Simulation summary

GFN1-xTB (tight binding) run on NbSSe [R3m] finished: atomic volume = 16.4 Å3/atom
PBE run on Zn2SiO4 [I-42d], -2% biaxial strain in the (001) plane finished: atomic volume = 11.6 Å3/atom; vs measured: unstrained Zn2SiO4 (R-3): volume 12.52 Å³/atom (diffraction)